Calculated properties

Compound & Space group & System & measured & Theory & Remark & Result \\
\hline
β-tridymite silica & - & uniaxial [0001] strain of -0.8% & unstrained SiO2 (P63/mmc): volume = 15.23 Å³/atom (diffraction) & PBEsol & - & volume 17.1 Å³/atom \\
B2 ScAl & Pm-3m & +1.2% biaxial strain in the (001) plane & - & r²SCAN & - & volume 19.3 Å³/atom \\
HgCd₇S₈ & Cm & - & - & Stillinger-Weber (force field) & without LO-TO splitting & top optical phonon 379 cm-1 \\
Li4NbAu3O8 & C2/m & - & - & PBEsol & - & energy of formation -1.26 eV/atom \\